Simulation summary

[DFT-HSE06] Al5C3N [P6_3/mmc]: theoretical E_gap = 2.31 eV [measured: Al5C3N (alloy, P63/mmc): band gap 2.2 eV]